DFT results

Compound; Symmetry; System; Theory; Mean atomic volume [Å^3/atom]; experimental value
NaLiAl2O4 (sodium lithium aluminum oxide); P2/m; -; DFT-r2SCAN; 8.8; -
jeppeite (K2Ti6O13); C2/m; -; DFT-r2SCAN; 12.7; volume = 12.73 Å³/atom (diffraction)
BaMgSb; P4/nmm; -; DFT-r2SCAN; 32.9; -
Hf4Fe4Sn3Sb (hafnium iron tin antimonide); P-43m; -; DFT-r2SCAN; 19.8; -
β-sodium vanadium trioxide; -; -; r2SCAN+rVV10; 13.3; volume = 13.85 Å³/atom (diffraction)
HfTi3N; Pmn21; -; DFT-r2SCAN; 15.6; -
Cd7Zn24AlPTe31; R3m; -; HSEsol; 28.9; -
Ru3Nb5O16; Cmm2; -; DFT-r2SCAN; 11.4; -
Co7CrAs16O48; C2/m; -; r2SCAN+U; 10.0; -
HoPt; Pnma; -; DFT-r2SCAN; 21.4; -
MgTi36SnSi16N18; P-6m2; -; DFT-r2SCAN; 12.4; -
Mg7Co2O9 (magnesium cobalt oxide); C2/m; -; DFT-HSE06; 9.3; -
Ra2RhH6 (radium rhodium hydride); Fm-3m; -; DFT-r2SCAN; 15.7; -
Mg2PtGa3 intermetallic; P63/mmc; spin-restricted; DFT-r2SCAN; 16.6; -
cadmium dichloride; P42/mnm; -; DFT-r2SCAN; 25.4; CdCl2 (R-3m): volume = 24.94 Å³/atom (diffraction)
Cs2K2ZnAl3Si4; Cmm2; -; DFT-r2SCAN; 28.4; -